Computed values

We ran r²SCAN on Ga<sub>3</sub>PSb<sub>2</sub> (No. 156) and found that its volume is 25.9 Å³ per atom.
We ran HSE on TaW<sub>2</sub>B<sub>6</sub> (No. 166) and found that its volume is 8.8 Å³ per atom.
We ran GGA-PBEsol on Ag<sub>3</sub>SO<sub>4</sub>F (No. 215) and found that its volume is 13.6 Å³ per atom.
We ran MACE-MPA-0 (machine-learned potential) on wolframite-type GaTaO4 (P2/c) and found that its volume is 11.0 Å³ per atom.
We ran HSE on Y<sub>3</sub>Ag (No. 123) and found that its volume is 29.3 Å³ per atom.
We ran r²SCAN on GeSe2 (I4/mcm) and found that its volume is 22.5 Å³ per atom.
When kesterite CuAgZnSnS<sub>4</sub> is calculated with r²SCAN, the volume is 21.3 Å³ per atom.
When CaAl<sub>2</sub>Te<sub>4</sub> (No. 125) is calculated with MACE-MPA-0 (machine-learned potential), the volume is 32.6 Å³ per atom.
We ran GGA-PBEsol on La<sub>2</sub>ZnO<sub>2</sub> (No. 139) and found that its volume is 21.2 Å³ per atom.
When BaZnOS (No. 63) is calculated with r²SCAN, the volume is 19.5 Å³ per atom. In experiments on BaZnOS (Cmcm), the volume is 19.47 Å³/atom (240 K, diffraction).
When diamond (C) ((110)-plane biaxial strain: +2.4%) is calculated with PET-OMAD-S (machine-learned potential), the volume is 5.9 Å³ per atom. When unstrained C (Fd-3m) is measured, the volume is 5.67 Å³/atom (293 K, diffraction).
We ran LAK on rutile-type IrO<sub>2</sub> (uniaxial [001] strain of +3%) and found that its volume is 11.2 Å³ per atom. Experimentally, unstrained IrO2 (P42/mnm) has a volume of 10.68 Å³/atom (diffraction).
We ran PET-MAD-S 1.6 (machine-learned potential) on ZrHf2C2 (Immm) and found that its volume is 15.2 Å³ per atom.
We ran GGA-PBEsol on La<sub>4</sub>Si<sub>3</sub>GeO<sub>14</sub> (No. 6) and found that its volume is 14.9 Å³ per atom.
We ran r2SCAN+SOC on Mo4SnGeC2 (P-6m2) and found that its volume is 14.0 Å³ per atom.
We ran GGA-PBEsol on RbScGeBr3Cl3 (P1) and found that its volume is 32.9 Å³ per atom.
When MgZn<sub>2</sub>O<sub>3</sub> (No. 119) (at a pressure of 10 GPa) is calculated with GGA-PBEsol, the volume is 11.1 Å³ per atom.
We ran HISS on SrSn<sub>4</sub>Se<sub>5</sub> (No. 71) (uniaxial [010] strain of -2%) and found that its volume is 27.5 Å³ per atom.
When NbMo<sub>2</sub>Se<sub>2</sub>Te<sub>4</sub> (No. 156) is calculated with vdW-DF3-opt1, the volume is 24.7 Å³ per atom.
When Al3PAs2 (I-4m2) is calculated with r²SCAN, the volume is 22.0 Å³ per atom.
We ran r²SCAN on CrB-type YSi (Cmcm) (-4.5% uniaxial strain along [010]) and found that its volume is 21.0 Å³ per atom.
When HfZrMoGa (No. 99) is calculated with SevenNet-0 (machine-learned potential), the volume is 19.1 Å³ per atom.
We ran r2SCAN+SOC on TaAl (P213) and found that its volume is 17.1 Å³ per atom.
We ran GFN1-xTB (tight binding) on In<sub>3</sub>AlP<sub>4</sub> (No. 160) and found that its volume is 25.1 Å³ per atom.
We ran GGA-PBEsol on La<sub>2</sub>Pd<sub>2</sub>PBiO<sub>2</sub> (No. 99) and found that its volume is 19.1 Å³ per atom.
When SnGeSi6 (Pmm2) (at 4 GPa) is calculated with GGA-PBEsol, the volume is 21.0 Å³ per atom.
When Sr<sub>3</sub>Zn (No. 123) is calculated with GGA-PBEsol, the volume is 39.4 Å³ per atom.
When Ga<sub>2</sub>Al<sub>3</sub>Sb<sub>5</sub> (No. 44) is calculated with DFT-LDA, the volume is 28.1 Å³ per atom.
When chalcopyrite MgSiP<sub>2</sub> is calculated with HSE12, the volume is 20.6 Å³ per atom. When MgSiP2 (I-42d) is measured, the volume is 20.65 Å³/atom (diffraction).
We ran EAM (force field) on MoPt<sub>3</sub> (No. 59) and found that its volume is 15.5 Å³ per atom.
We ran HSE on Ag<sub>2</sub>HgGeS<sub>2</sub>Te<sub>2</sub> (No. 5) and found that its volume is 27.3 Å³ per atom.
When Cs<sub>2</sub>PdS<sub>2</sub> (No. 71) is calculated with r²SCAN, the volume is 29.4 Å³ per atom.